DFT results

hybrid DFT (HSE06) predicts that ordered AlAs0.2Sb0.8 (space group No. 82) (at 1.5 gigapascals) has a theoretical smallest direct gap of 2.224 eV.
r2SCAN+SOC gives Na2LaScSeS3 (space group No. 6) a theoretical smallest direct gap of 2.204 eV.
DD-r2SCANH gives YAgS2 (space group No. 113) (in the YAgSe2 lattice) a theoretical smallest direct gap of 2.581 eV.
hybrid DFT (HSE06) predicts that Zn3TeS2 (space group I212121) has a theoretical smallest direct gap of 2.009 eV.
hybrid DFT (HSE06) predicts that SrCa2N2 (space group P-3m1) has a theoretical smallest direct gap of 2.933 eV.
HISS predicts that Ba2AgSbO6 (space group No. 87) has a theoretical smallest direct gap of 2.920 eV.
r2SCANh predicts that CaMgSeS (space group No. 38) (uniaxially strained by -3.6% along [010]) has a theoretical smallest direct gap of 3.735 eV.
r2SCANh predicts that AgGaSe2 (space group P-4m2) has a theoretical smallest direct gap of 0.913 eV. Experimentally, AgGaSe2 (chalcopyrite, I-42d) has a band gap of 1.8 eV (298 K).
DD-r2SCANH gives CsBrF (space group No. 139) a theoretical smallest direct gap of 5.854 eV.
evGW0@r2SCAN gives RbN3 (space group No. 166) a theoretical smallest direct gap of 7.416 eV.
hybrid DFT (HSE06) predicts that BiNbO4 (space group No. 141) has a theoretical smallest direct gap of 4.482 eV. In the lab, BiNbO4 (P-1) shows a band gap of 3.36 eV (powder, diffuse reflectance).
hybrid DFT (HSE06) predicts that LiAuMoSe4 (space group No. 82) has a theoretical smallest direct gap of 0.567 eV.
hybrid DFT (HSE06) predicts that Na2O (space group No. 164) has a theoretical smallest direct gap of 1.878 eV.
BEEF-vdW predicts that Ge2Bi2S5 (space group No. 164) has a theoretical smallest direct gap of 0.994 eV.
DFT (PBEsol) gives anatase (TiO2) (under +4.5% shear between [100] and [001]) a theoretical smallest direct gap of 2.450 eV. Experimentally, unstrained TiO2 (anatase, I41/amd) has a smallest direct gap of 3.5 eV.
hybrid DFT (HSE06) predicts that alpha-BeSO4 has a theoretical smallest direct gap of 9.180 eV.
DFT (PBEsol) predicts that BaHfAs2O8 (space group C2/m) has a theoretical smallest direct gap of 4.095 eV.
GW (G0W0@r2SCAN) gives stibnite (Sb2S3) a theoretical smallest direct gap of 1.730 eV. Experimentally, it has a smallest direct gap of 1.72 eV (single crystal, optical absorption).
DFT (LDA) predicts that AlPO4 (space group No. 4) ((001)-plane biaxial strain: -2.4%) has a theoretical smallest direct gap of 5.679 eV.
LDA+U predicts that Sc2PbTiO6 (space group No. 146) has a theoretical smallest direct gap of 2.764 eV.
DD-PBE0 gives H5NBr2 (space group No. 44) a theoretical smallest direct gap of 7.423 eV.
DD-r2SCANH predicts that NaLiAu2Pb2Te4 (space group No. 3) (uniaxially strained by -1% along [100]) has a theoretical smallest direct gap of 2.166 eV.
DD-RSH-CAM predicts that Cs4TlI4Cl (space group No. 79) (uniaxially strained by -0.8% along [100]) has a theoretical smallest direct gap of 6.142 eV.
DD-PBE0 predicts that BaCdOSe (space group No. 186) ((0001)-plane biaxial strain: +0.75%) has a theoretical smallest direct gap of 2.895 eV.
BEEF-vdW gives Pb2SnSSe2 (space group No. 164) ((10-10)-plane biaxial strain: +1%) a theoretical smallest direct gap of 0.377 eV.
DSH predicts that Cs2ZnH4 (space group No. 139) has a theoretical smallest direct gap of 3.817 eV.
hybrid DFT (HSE06) gives double perovskite Ba2ZnWO6 ((110)-plane biaxial strain: +3.6%) a theoretical smallest direct gap of 4.468 eV, an elastic strain energy of 26.01 meV/atom and an average in-plane stress (tensile positive) of 8.155 GPa.
hybrid DFT (HSE06) predicts that BeZnSi2Sb3P (space group No. 1) has a theoretical smallest direct gap of 1.306 eV.
hybrid DFT (HSE06) predicts that Mg2PbS3 (space group No. 164) has a theoretical smallest direct gap of 2.604 eV and a directional harmonic mean hole mass ⟨1/mh*⟩⁻¹ of 0.400 m0.
DFT (r2SCAN) gives scheelite-type HfGeO4 (+2.4% strain along the [100] axis, no transverse cell relaxation) a theoretical smallest direct gap of 4.892 eV.
DFT (PBEsol) gives Al3BP3As (space group No. 25) a theoretical smallest direct gap of 0.587 eV.
DD-RSH-CAM predicts that RbAgZnS2 (space group C2/c) (on the lattice of RbNaZnS2) has a theoretical smallest direct gap of 2.738 eV. Measurements on unstrained RbAgZnS2 (alloy, I4/mmm) find a band gap of 2.05 eV (UV-vis diffuse reflectance).